DFT-PBEsol run on triclinic Al₂Ga₂N₂PAs (P1, #1), 2/2 superlattice finished: volume = 16 Å³/atom
PET-MAD-S 1.6 (machine-learned potential) run on orthorhombic Al₂SbAs (Pmn2₁, #31), 2/2 superlattice finished: volume = 26 Å³/atom
DFT-PBEsol run on monoclinic CdHgZn₂Se₂Te₂ (Pm, #6), 1/1 superlattice finished: volume = 28 Å³/atom
MACE-MPA-0+D3(BJ) (machine-learned potential) run on rhombohedral BaSrCuO₂Br (R-3m, #166), 2/2 superlattice finished: volume = 24 Å³/atom
PET-MAD-S 1.6 (machine-learned potential) run on orthorhombic SnPbSi₄Ge₆ (Pmm2, #25), 1/1 superlattice finished: volume = 24 Å³/atom
PET-OMAD-S (machine-learned potential) run on trigonal Lu₂Au₂SnGe (P3m1, #156), 2/2 superlattice finished: volume = 21 Å³/atom
DFT-r2SCAN run on chalcopyrite MgGeP₂ finished: volume = 22 Å³/atom
Stillinger-Weber (force field) run on trigonal Hg₂TeSe (P3m1, #156), 4/4 superlattice finished: volume = 31 Å³/atom
r2SCAN+D3(BJ) run on triclinic HfZrCl₈ (P-1, #2), 2/2 superlattice finished: volume = 27 Å³/atom
DFT-PBEsol run on trigonal Fe₂Co₂NiPd (P3m1, #156), 1/1 superlattice finished: volume = 12 Å³/atom
DFT-r2SCAN run on monoclinic Mg₂CdZnSe₂S₂ (Cm, #8), 4/4 superlattice finished: volume = 19 Å³/atom
MACE-MPA-0+D3(BJ) (machine-learned potential) run on monoclinic In₃Ga₃P₅As (Cm, #8), 2/2 superlattice finished: volume = 23 Å³/atom
DFT-PBEsol run on VCrMo2N4 (P-3m1), 2 + 2 superlattice (remark: doubtful) finished: volume = 9 Å³/atom
PET-MAD-S 1.6 (machine-learned potential) run on SiC3 (P-4m2) finished: volume = 8 Å³/atom
PET-OMat-S (machine-learned potential) run on cubic CsPbCl3 (Pm-3m) finished: volume = 38 Å³/atom; vs experiment: volume 35.22 Å³/atom (diffraction)
DFT-PBEsol run on rutile VO2 (P42/mnm) finished: volume = 10 Å³/atom; vs experiment: volume 9.77 Å³/atom (diffraction)
SevenNet-l3i5 (machine-learned potential) run on anatase HfO₂ (I4₁/amd, #141) finished: volume = 14 Å³/atom; vs experiment: HfO2 (P21/c): volume 11.53 Å³/atom (diffraction)
DFT-r2SCAN run on trigonal InAlSbAs (P3m1, #156), 3/3 superlattice finished: volume = 29 Å³/atom
MACE-MPA-0+D3(BJ) (machine-learned potential) run on tetragonal AlGaP₂ (P-4m2, #115), 3/3 superlattice finished: volume = 20 Å³/atom
MACE-MPA-0 (machine-learned potential) run on Ti2TaNbRu4 (P4/mmm), 2 + 2 superlattice finished: volume = 15 Å³/atom
DFT-PBE run on C15 HfZn2 (Fd-3m) finished: volume = 17 Å³/atom; vs experiment: volume 16.34 Å³/atom (diffraction)
RPBE run on ScGaAlBP4 (P1), 2 + 2 superlattice finished: volume = 20 Å³/atom
GFN1-xTB (tight binding) run on monoclinic Ga₄SbPAs₂ (Pm, #6), 1/1 superlattice finished: volume = 25 Å³/atom
SevenNet-l3i5 (machine-learned potential) run on tetragonal Cd₄MgZnN₄ (P4/mmm, #123), 1/1 superlattice finished: volume = 15 Å³/atom
MACE-MPA-0 (machine-learned potential) run on monoclinic Na₄SiGeO₆ (Cm, #8), 2/2 superlattice finished: volume = 14 Å³/atom
DFT-PBE run on trigonal LiMg (P-3m1, #164), 4/4 superlattice finished: volume = 22 Å³/atom
MACE-MPA-0 (machine-learned potential) run on trigonal Mg₃As₂ finished: volume = 22 Å³/atom; vs experiment: Mg3As2 (Pn-3m): volume 22.70 Å³/atom (diffraction)
DFT (LDA) run on orthorhombic Cd₄SSe₂Te (Pmmm, #47) finished: volume = 22 Å³/atom
DFT-PBEsol run on monoclinic ZrHf₂PdSi₄ (Pm, #6) finished: volume = 17 Å³/atom
DFT-PBEsol run on orthorhombic Ru₂SiP (Pmc2₁, #26) finished: volume = 13 Å³/atom
MACE-MPA-0+D3(BJ) (machine-learned potential) run on orthorhombic In₃AlP₄ (Amm2, #38) finished: volume = 24 Å³/atom
rigid-ion Morse (force field) run on Sn2GeSiO8 (Pm) finished: volume = 10 Å³/atom